First-principles data

compound; space group; functional; cell volume per atom [Å³/atom]; measured
Zn2In2Se5; R3m; r²SCAN+rVV10; 25.1; -
C6H14ClNO5; P21; r²SCAN+rVV10; 8.3; volume = 8.72 Å³/atom (295 K, diffraction)
PtCu2Au; Fm-3m; DFT (r2SCAN); 13.9; -
BaSnP2; C2/c; r²SCAN+rVV10; 28.9; -
K5InO4; Pmmn; DFT (r2SCAN); 21.0; -
RbLaSe4; P4/nbm; r²SCAN+rVV10; 29.8; -
Cs2Rb2HgP2; R-3m; r²SCAN+rVV10; 41.4; -
Nb6MoRu; I4/mmm; DFT (r2SCAN); 17.1; -